crystal & symmetry & system & method & calculated E$_{g}$ [eV] & observed \\
\hline
GeZr$_{3}$C$_{3}$Sn & Pmm2 & - & r²SCAN+rVV10 & 0.0 & - \\
Ba3Sc2ZrO9 & P-3m1 & +3% biaxial strain in the (11-20) plane & HSEsol+SOC & 0.0 & - \\
GaIn$_{4}$P$_{5}$ & I$\bar{4}$ & - & HSE06 hybrid DFT & 1.6 & Ga0.2In0.8P (alloy, F-43m): band gap 1.54 eV (single crystal, 300 K, direct, absorption) \\
MoW$_{2}$SiC$_{4}$ & P3m1 & - & HSE12s+SOC & 0.0 & - \\
monoclinic Cu$_{2}$SiS$_{3}$ & Cc & uniaxial [001] strain of +2.4% & PBE0 & 3.0 & unstrained Cu2SiS3 (Cc): band gap 2.56 eV (powder) \\
ZnAlB4 & P6/mmm & - & HSE06 hybrid DFT & 0.0 & - \\
Zr$_{2}$TiS$_{2}$Se$_{4}$ & C2/m & - & HSE06+D3(BJ) & 0.9 & - \\
Ba4Te3Se & Pm-3m & on the lattice of Ba4PoTe3 & HSE06 hybrid DFT & 2.5 & - \\
Sr$_{2}$SeTe & R$\bar{3}$m & - & r²SCANh & 2.6 & - \\
Ru$_{3}$Nb$_{2}$ & I4/mmm & - & HSE06 hybrid DFT & 0.0 & Ru3Nb2 (phase not stated): band gap 0 eV (a metal, no gap) \\
MnTa2O6 & C2/m & on the lattice of MnV2O6 & TASK & 2.0 & - \\
Al$_{2}$GaN$_{3}$ & Immm & at 4 gigapascals & DSH & 4.9 & Al2GaN3 (alloy, P63mc): band gap 4.87 eV (film, optical transmittance and reflectance) \\
K$_{3}$Cs$_{5}$S$_{2}$Se$_{2}$ & Cm & uniaxial [100] strain of +2.4% & optB88-vdW & 1.7 & - \\
monoclinic barium bismuthate & C2/m & (001) in-plane biaxial strain of -1% & r2SCAN meta-GGA & 0.3 & - \\
NbHfTa$_{2}$C$_{2}$ & P$\bar{1}$ & - & HSE06 hybrid DFT & 0.0 & - \\
LuSbO$_{4}$ & I4$_{1}$/a & - & r²SCAN+D3(BJ)-ATM & 3.1 & - \\
Hg$_{5}$Se$_{2}$Te$_{3}$ & R3m & uniaxial [1$\bar{1}$00] strain of -0.75% & r²SCAN+rVV10 & 0.0 & - \\
InHg$_{2}$AgSe$_{4}$ & I$\bar{4}$2m & - & HSE06 hybrid DFT & 0.4 & - \\
In$_{2}$GaAlN$_{4}$ & I$\bar{4}$ & - & PBE0 & 2.8 & - \\
Rb2LaBiTe4 & P2/m & - & vdW-DF2 & 1.3 & - \\
HgCd$_{2}$Mg$_{3}$Te$_{6}$ & P3m1 & - & DFT (PBEsol) & 0.6 & - \\
WTlLu$_{5}$O$_{12}$ & P1 & - & HSE12+SOC & 4.5 & - \\
TaLuN$_{2}$O & Ima2 & - & DD-r²SCANH & 1.9 & - \\
PdAuNb & Cmme & - & HISS & 0.0 & - \\
vanadium tetraphosphide & C2/c & -2.4% biaxial (100) strain at constant perpendicular cell length & DFT-LDA & 0.0 & - \\
TaAlPt4 & F-43m & - & r2SCAN meta-GGA & 0.0 & - \\
Hf2ZrTi3Nb3Ga3 & Cmm2 & - & BEEF-vdW & 0.0 & - \\
Si$_{5}$GeSn$_{4}$ & I$\bar{4}$m2 & - & HSE06 hybrid DFT & 0.8 & - \\
GeSi$_{2}$ & P$\bar{3}$m1 & at 1.5 gigapascals & DFT (PBEsol) & 0.4 & - \\
kesterite Cu2ZnGeS4 & I-4 & - & PBE0-1/3 & 3.4 & band gap 2.25 eV (single crystal, spectroscopic ellipsometry at room temperature) \\
AuRbF$_{6}$ & R$\bar{3}$ & - & BEEF-vdW & 2.1 & - \\
AuLiPd$_{2}$Sc$_{2}$ & Amm2 & - & HSE06 hybrid DFT & 0.0 & - \\